Simulation summary

When Rh2CoSe6 [C2/m] is calculated with r²SCAN, the elastic-constant Debye temperature T_D is 350.1 K.

We ran HISS on CsScS2 [R3m] and found that its theoretical lowest direct band-gap energy E_dir is 3.809 eV.

When the rhombohedral Ti2V2C3N(11-20) surface [R-3m, No. 166] (5.9 Å film) is calculated with HSE, the work function is 4.04 eV.

We ran PBEsol+SOC on Mn on the Al site in orthorhombic GaAlNP [Pmn21, No. 31] (25% Mn) and found that its net spin magnetic moment per cell is 3.966 μB, its highest spin moment of any atom is 3.347 μB and its largest orbital moment magnitude on any atom is 0.001 μB.

We ran HSE on the tetragonal La4YIn5(101) surface [P4/mmm, No. 123] (11.2 Å film) (remark: doubtful: it includes the strain energy of another functional's geometry) and found that its surface energy σ is 1.12 J m⁻².

When a neutral missing Ga atom (site 6 of 6) in triclinic Ga6P2AsSb3 [P1, No. 1] (24-atom cell, from the pure elements) is calculated with PET-MAD-S 1.6 (machine-learned potential), the formation energy is 2.54 eV.

When Pb on the Al site in tetragonal MnAlSi [P4/nmm, No. 129] (1 in 8) is calculated with PBEsol+DMFT, the largest paramagnetic-state d-shell local moment at long times is 2.010 μB and the largest instantaneous d-shell magnetic moment is 2.603 μB.

When Sb on the Sc site in tetragonal ScZrN2 [P4/mmm, No. 123] (1 in 8) is calculated with GGA-PBEsol, the ΔE_sub is 7.11 eV.

We ran LDA on the rhombohedral YBiO3(0001) surface [R-3, No. 148] (9.8 Å film) (remark: doubtful: it includes the strain energy of another functional's geometry) and found that its surface energy σ is 0.91 J m⁻².

When the monoclinic PbSn5Se6(010) surface [C2/m, No. 12] (19.0 Å film) is calculated with BEEF-vdW (remark: doubtful), the work function is 4.51 eV.

We ran GGA-PBEsol on the orthorhombic ordered Mg0.5Cd0.5S(010) surface [Pmc21, No. 26] (21.1 Å film) and found that its theoretical bandgap is 2.14 eV.

When monoclinic potassium dichloroiodate(I) [C2/c, No. 15] is calculated with SevenNet-l3i5 (machine-learned potential), the average volume per atom is 40.0 Å3/atom. In the lab, KICl2 (P21/c) shows a volume of 33.47 Å³/atom (diffraction).

When Sb on the Se site in tetragonal NiCo2Se4 [I41/amd, No. 141] (1 in 16) is calculated with N12, the D(E) averaged from about 0.4 eV below to about 0.4 eV above E_F is 0.582 states/eV per atom.

We ran MACE-MPA-0 (machine-learned potential) on a neutral Al vacancy (site 1 of 2) in Sr3Al2Hf3O12 [R3] (40-atom cell, from the pure elements) and found that its formation energy is 9.06 eV.

We ran r²SCAN on Ca2RhAl [R3m] and found that its D(E) averaged from about 0.2 eV below to about 0.2 eV above E_F is 0.634 states/eV per atom.

When Bi on the Sn site in orthorhombic SnAl4O7 [Pmn21, No. 31] (1 in 4) is calculated with PBE0, the theoretical largest energy gap near the Fermi level is 2.320 eV, the theoretical HOMO-LUMO energy gap ΔE_HL is 2.198 eV and the net spin magnetic moment per cell is 1 μB.

When In4AlGaAs2Sb4 [C222] is calculated with r²SCAN, the volumetric mass density is 6.701 g cm⁻³, the average nearest-neighbor distance ⟨d_NN⟩ is 2.807 Å, the cell parameter a is 7.831 Å, the cell parameter along the b axis is 23.75 Å, the c lattice constant is 3.178 Å and the average distance between Al and its 6 nearest neighbours is 2.925 Å.

We ran HSE on the (10-11) surface of Ta6Al7 [R-3m] (13.1 Å film) and found that its work function is 3.98 eV.

When cubic LaY3Po4 [Pm-3m, No. 221] is calculated with BEEF-vdW, the D(E) averaged from about 0.4 eV below to about 0.4 eV above E_F is 0.811 states/eV per atom.

When the (010) surface of V5Mo [C2/m] (8.5 Å film) is calculated with HISS, the work function is 4.90 eV.

We ran DSH on neutral antisite Y on the In sublattice (site 1 of 2) in rhombohedral KYIn2I6 [R3, No. 146] (30-atom cell) (remark: doubtful) and found that its theoretical largest energy gap near the Fermi level is 1.938 eV.

When the (10-10) surface of NaIrS2 [P-3m1] (15.7 Å film) is calculated with PET-MAD-S 1.6+D3(BJ) (machine-learned potential), the surface energy σ is 1.16 J m⁻².

When trigonal La6Sb2AsBr6 [P-31m, No. 162] is calculated with vdW-DF2 (remark: doubtful: it includes the strain energy of another functional's geometry), the formation energy from the elements is -1.84 eV atom⁻¹.

We ran r²SCAN on the orthorhombic HfNiSi3(010) surface [Cmmm, No. 65] (10.1 Å film) and found that its work function is 5.45 eV.

We ran HSE on tetragonal Cs4CrTe4 [I-42m, No. 121] and found that its theoretical bandgap is 1.13 eV.

When a neutral As self-interstitial in tetragonal Ni5GeAs [P4/mmm, No. 123] (28-atom cell) is calculated with r²SCAN, the maximum change in position of a host atom is 0.203 Å.

When the tetragonal Ti6CBi2(101) surface [I4/mmm, No. 139] (19.4 Å film) is calculated with SOGGA, the work function is 3.90 eV.

We ran BLYP on Cu on the Ca site (site 3 of 3) in breyite (monocalcium silicate) [P-1, No. 2] (1 in 6) (remark: doubtful: it includes the strain energy of another functional's geometry) and found that its ΔE_sub is 7.02 eV.

We ran r²SCAN+D3(BJ) on BaLaGeSn [Amm2] and found that its average volume per atom is 32.3 Å3/atom.

When a neutral missing N atom in cubic Hf6Al2N [Fm-3m, No. 225] (36-atom cell) is calculated with r²SCAN-L, the D(E) averaged from about 0.4 eV below to about 0.4 eV above E_F is 0.751 states/eV per atom.

When the orthorhombic CuPS(010) surface [Pnma, No. 62] (7.1 Å film) is calculated with GGA-PBEsol, the valence band maximum below the vacuum level is 5.23 eV.

We ran HSE12 on monoclinic Co2Pt3Ni4 [C2/m, No. 12] and found that its average volume per atom is 13.4 Å3/atom.